DFT results

* RbTl4Br2Cl3 [Immm]: HSEsol theoretical band-gap energy 3.17 eV
* Na3CoF6 [P-1]: r2SCAN+U heat of formation -2.69 eV/atom
* Na2SeO4 [Fddd]: DFT (PBE) theoretical Eg^dir 3.48 eV
* cubic La4Rh3 [I-43d]: r2SCAN meta-GGA average volume per atom 25.9 A^3/atom; vs expt.: volume 25.70 Å³/atom (diffraction)
* monoclinic BiHfTaO6 [Pc]: r2SCAN meta-GGA average volume per atom 13.0 A^3/atom
* tetragonal Sr4CrOsTc2O12 [P4/m]: r2SCAN+U average volume per atom 12.1 A^3/atom
* CaCrCl4 [I4/mcm]: r2SCAN+U+rVV10 largest atom-resolved magnetic moment 3.43 Bohr magnetons, magnetization 0.00 T, E(lowest non-FM order) − E(FM) -8 meV per magnetic atom
* tetragonal vanadium antimonate (VSbO4) [I4_1md]: G0W0 from HSE06 spin-conserving Eg^dir (G0W0/HSE06) 2.70 eV, CBM exchange splitting (G0W0, HSE06 starting point) 0.27 eV, G₀W₀(HSE06) fundamental gap 2.08 eV, exchange splitting of the valence band maximum from G0W0 on top of HSE06 2.20 eV
* cubic SrLaV2O6 [Fm-3m], double counting: following, kelvin: 600: PBEsol+DMFT at 600 K DMFT magnetic-ion character of the band-edge states (lesser of the two edge values, 0 if there is no gap or a broad band defines it) 0.0 %
* tetragonal CsInCl2F2 [P4/mmm]: HSE06 hybrid DFT theoretical Eg^dir 5.00 eV, ρ 3.83 g/cm^3, energy relative to competing phases 5 meV atom⁻¹
* tetragonal scheelite bismuth vanadate [I4_1/a]: r2SCAN meta-GGA net spin moment 0.00 Bohr magnetons per atom
* monoclinic LuCu5S4 [P2/m]: HSE06 hybrid DFT theoretical band-gap energy 2.19 eV
* Cs3Ni2I7 [I4/mmm]: r2SCAN+rVV10 average volume per atom 38.4 A^3/atom
* Rb3SBr [R3c]: r2SCAN meta-GGA ρ 2.65 g/cm^3, energy relative to competing phases 73 meV atom⁻¹, atomization energy per atom 2.76 eV/atom
* tetragonal Eu2Y2ON3 [P4/mmm]: r2SCAN meta-GGA ρ 7.33 g/cm^3, energy relative to competing phases 61 meV atom⁻¹, atomization energy per atom 5.72 eV/atom, density of states at the Fermi level 0.98 per eV per atom
* hexagonal lead iodide (PbI2) [P6_3mc]: DFT (PBE) net spin moment 0.00 Bohr magnetons per atom
* tetragonal KCo2Se2 [I4/mmm]: r2SCAN meta-GGA ρ 5.02 g/cm^3, energy relative to competing phases 21 meV atom⁻¹, atomization energy per atom 3.68 eV/atom, density of states at the Fermi level 0.42 per eV per atom
* Ac2BiAs [Fd-3m]: r2SCAN+rVV10 average volume per atom 36.5 A^3/atom
* Ba2Mg(BO3)2 [R-3m]: r2SCAN meta-GGA modulus of rigidity 28 GPa, E-modulus 76 GPa
* cubic FeBe4Si [F-43m]: HSE06 hybrid DFT theoretical Eg^dir 1.43 eV
* orthorhombic Fe2RhB [Cmcm], double counting: fixed, kelvin: 600: PBEsol+DMFT at 600 K with a fixed double counting, paramagnetic paramagnetic DMFT band gap 0.0 eV, largest dynamically screened local magnetic moment along a single axis in the paramagnetic phase (DMFT) 2.3 Bohr magnetons, maximum instantaneous local moment along a single axis (DMFT) 2.63 Bohr magnetons
* rhombohedral Lu3SbF12 [R3]: r2SCAN meta-GGA heat of formation -3.81 eV/atom
* trigonal EuTa2O6 [P-31m]: r2SCAN+U, with Eu²⁺ and U = 5 eV r2SCAN+U energy of the lowest unoccupied 4f state 13.4 eV, energy position of the topmost occupied 4f state from r²SCAN+U 2.8 eV
* tetragonal BaCaAsF [P4/nmm]: r2SCAN meta-GGA heat of formation -2.38 eV/atom